Calculated properties

| compound | space group | case | observed | method | V/N [Å^3/atom] |
|---|---|---|---|---|---|
| LaCuAl2Ga | #107 | - | - | PBEsol+D3(BJ) | 18.3 |
| MgYAu2Cd2 | P-3m1 | +0.5% biaxial strain in the (0001) plane | - | GGA-PBEsol | 20.7 |
| ZnPb3Te4 | #215 | - | - | GGA-PBEsol | 41.2 |
| LaInF6 | #225 | +1% biaxial strain in the (001) plane | - | WC | 21.6 |
| TaSi | Cmcm | - | - | r²SCAN | 15.1 |
| InSiTe3 | #162 | -0.8% uniaxial strain along [1-100] | - | MACE-MPA-0+D3(BJ) (machine-learned potential) | 30.7 |
| LiSn | #10 | - | volume 20.53 Å³/atom (diffraction) | GGA-PBEsol | 19.9 |
| Sb2Se2Te | #160 | -2.4% uniaxial strain along [1-100] | unstrained Sb2Se2Te (R3m): volume 28.79 Å³/atom (diffraction) | LDA | 27.0 |
| Zn2AsBr | #122 | - | - | vdW-DF-C09 | 25.2 |
| Pt6Zn2N | Fm-3m | - | - | rev-vdW-DF2 | 14.6 |
| Ga3AlAsSb3 | Cm | - | - | GGA-PBEsol | 27.1 |
| Pt3Cd | Pm-3m | -0.8% biaxial strain in the (001) plane | - | r2SCAN+SOC | 15.9 |